Calculated properties

Compound & Space group & Method & Remark & Result & experiment \\
\hline
MgAl2O4 & R3m, no. 160 & r2SCAN+D3(BJ)-ATM & - & mean electronic relative permittivity 2.951; long-wavelength refractive index (mean over directions) 1.718; birefringence (extraordinary less ordinary index) -0.004 & MgAl2O4 (Fd-3m): electronic permittivity 2.77 (300 K, infrared reflectance); MgAl2O4 (spinel, Fd-3m): refractive index 1.71 (single crystal, at 589 nm, refractometer) \\
In4SeS7 & Cm, no. 8 & r2SCAN+D3(BJ) & doubtful & mean electronic relative permittivity 7.073; long-wavelength refractive index (mean over directions) 2.660 & - \\
Na2CdBr2Cl2 & Cmmm, no. 65 & GGA-PBEsol & - & mean electronic relative permittivity 3.106; long-wavelength refractive index (mean over directions) 1.762 & - \\
Tl5Br4I & I4/mmm & GGA-PBEsol & - & mean electronic relative permittivity 5.734; long-wavelength refractive index (mean over directions) 2.394 & Tl5Br4I (phase not stated): refractive index 2.468 (at 589 nm) \\
Sr2Ca2S3O & Imm2, no. 44 & GGA-PBEsol & - & mean electronic relative permittivity 4.845; long-wavelength refractive index (mean over directions) 2.201 & - \\
Sb3AsN4O4 & P1, no. 1 & GGA-PBEsol & - & mean electronic relative permittivity 4.384; long-wavelength refractive index (mean over directions) 2.094 & - \\
Al4NPAs2 & I-42m, no. 121 & GGA-PBEsol & doubtful & mean electronic relative permittivity 9.482; long-wavelength refractive index (mean over directions) 3.079 & - \\
GaAl2As2Sb & Imm2, no. 44 & EV93 & - & mean electronic relative permittivity 10.40; long-wavelength refractive index (mean over directions) 3.224 & - \\